Calculations on the (101) face of Pt$_{5}$PdZn$_{4}$ in P4/mmm, no. 123 (11.1 Å slab) with r2SCAN yield a work function of 4.50 eV.
Calculations on a thin film exposing the (10$\bar{1}$0) face of Mn$_{2}$AlO$_{6}$ (about 8 Å thick, orientation given in the ordered crystal's axes, with chromium in place of the outermost manganese) with r2SCAN (remark: doubtful) yield an electron affinity of 6.47 eV.
With HSE06, we obtain for the (010) face of MgCdZnSe$_{3}$ in Imm2, no. 44 (8.3 Å slab) a computed band gap of 2.77 eV.
With HSE06+D3(BJ), we obtain for a neutral sulfur-on-vanadium antisite defect (14-fold site) in V$_{2}$S in P4/nmm, no. 129 (24-site supercell) a density of states within about 0.4 eV of the Fermi level of 0.487 states/eV per atom.
Calculations on Sb substituting for S (site 1 of 3) in AgCu2PS4 in Pmn21 (1 in 16) with HSE06 yield a computed widest gap near the Fermi level of 0.952 eV, a computed gap between filled and empty levels of 0.521 eV, a net spin moment of the cell of 1 μB and a largest spin moment on one atom of 0.213 μB.
Calculations on Ta substituting for Y (13-fold site) in Y6Co2Zn in Immm (1 in 24) with HSE06 yield a substitution energy of 1.19 eV.
Calculations on ordered CdSe$_{0.5}$S$_{0.25}$Te$_{0.25}$ in Cm, no. 8 with r2SCAN yield a formation energy of -0.69 eV/atom.
Calculations on a tin dopant on a niobium site in CrNbCN in R3m, no. 160 (1 out of 7) with BEEF-vdW (remark: doubtful: it includes the strain energy of another functional's geometry) yield a substitution energy of 5.16 eV.
With LDA+U, we obtain for the (100) surface of Fe5O8 in C2/m (9.5 Å film) a computed band gap of 0.00 eV.
With PBEsol, we obtain for the (010) face of Sc$_{4}$CN in C2/m, no. 12 (6.5 Å slab) a work function of 3.06 eV.
Calculations on the (111) surface of YbTl3 in Pm-3m (10.9 Å film) with r2SCAN+rVV10 (remark: doubtful) yield a density of states within about 0.2 eV of the Fermi level of 0.668 states/eV per atom.
With r2SCAN, we obtain for a neutral Zr vacancy (site 2 of 2) in Zr3V2C5 in C2/m (30-atom cell, from the pure elements) a formation energy of 6.70 eV.
With TM, we obtain for the (100) surface of CaAu2Si2 in I4/mmm (12.9 Å film) (remark: doubtful: it includes the strain energy of another functional's geometry) a surface energy of 1.18 J/m2.
Calculations on TaNb2W4Mo in Pmmm with HISS yield a density of states within about 0.4 eV of the Fermi level of 0.461 states/eV per atom.
With PBEsol, we obtain for a cobalt dopant on a nickel site in MnNiSn in F$\bar{4}$3m, no. 216 (1 out of 8) a density of states within about 0.4 eV of the Fermi level of 0.705 states/eV per atom, a spin polarisation near the Fermi level of 12.87 %, a net spin moment of the cell of 24.6 μB and a largest spin moment on one atom of 3.248 μB.
Calculations on a neutral Y interstitial in YMo6Se8 in R-3 (30-atom cell) with r2SCAN+rVV10 yield a density of states within about 0.4 eV of the Fermi level of 0.210 states/eV per atom.
With LAK, we obtain for a germanium dopant on a gallium site (next to 1 In and 3 S) in a sheet of ordered In$_{0.5}$Ga$_{0.5}$S$_{0.75}$Se$_{0.25}$ (with 25% germanium) (remark: doubtful) a work function of 4.55 eV.
Calculations on Se substituting for Te (site 2 of 4) in Cd3Hg3S2Te4 in Pm (1 in 8) with PBEsol yield a substitution energy of -0.23 eV.
Calculations on ZrSnPtSe$_{3}$Te$_{3}$ in Cm, no. 8 with rVV10 yield a volume of 27.6 Å³/atom.
Calculations on the (100) face of VW$_{3}$N$_{4}$ in Imm2, no. 44 (7.1 Å slab) with HSE06 yield a computed band gap of 0.00 eV.
Calculations on ordered Hg$_{0.125}$Zn$_{0.875}$S in P3m1, no. 156 with PBEsol yield a computed widest gap near the Fermi level of 0.970 eV and a computed gap between filled and empty levels of 0.970 eV.
Calculations on La3Cu in Pnma with PBEsol yield a volume of 29.2 Å³/atom.
With r2SCAN+D3(BJ)-ATM, we obtain for MgCuP in P6$_{3}$mc, no. 186 a mean electron effective mass of 0.34 m_e.
Calculations on Te substituting for Br (next to 2 Ca) in Rb2CaBr4 in C2/m (1 in 20) with r2SCAN+D3(BJ)-ATM (remark: doubtful: it includes the strain energy of another functional's geometry) yield a substitution energy of 3.20 eV.
Calculations on Mn$_{4}$VFeGe$_{2}$N$_{2}$ in I422, no. 97 with PBEsol (remark: doubtful) yield a net magnetic moment of 0.34 μB/atom.
Calculations on La$_{4}$AuBr$_{5}$ in C2/m, no. 12 with HSE06 (remark: doubtful: it includes the strain energy of another functional's geometry) yield a formation energy of -1.71 eV/atom.
Calculations on a neutral Te vacancy in Au2AgAlTe4 in I-42m (32-atom cell) with r2SCAN yield a mean outward shift of the defect site's first shell of neighbours of 0.910 Å and a largest shift of a host atom of 1.923 Å.
With HSEsol, we obtain for a neutral Au vacancy (next to 3 Ca, 1 Ga and 5 Mg) in Ca2Mg3Au2Ga in Cm (48-atom cell) a density of states within about 0.4 eV of the Fermi level of 0.411 states/eV per atom.
Calculations on Cd substituting for V in VPd3 in Pm-3m (1 in 8) with PET-OMat-S (machine-learned potential) yield a substitution energy of -0.53 eV.
Calculations on BeZn$_{3}$SeTe$_{3}$ in Cm, no. 8 with PBEsol (remark: doubtful) yield a mean electronic relative permittivity of 8.195 and a long-wavelength refractive index (mean over directions) of 2.863.
Calculations on the (110) surface of Pt3Ni in Pmmm (4.4 Å film) with r2SCAN+rVV10 yield a computed band gap of 0.00 eV.
Calculations on monoclinic sodium antimony disulfide with PBEsol yield a volume of 23.0 Å³/atom. When NaSbS2 (P-1) is measured, the volume is 23.95 Å³/atom (diffraction).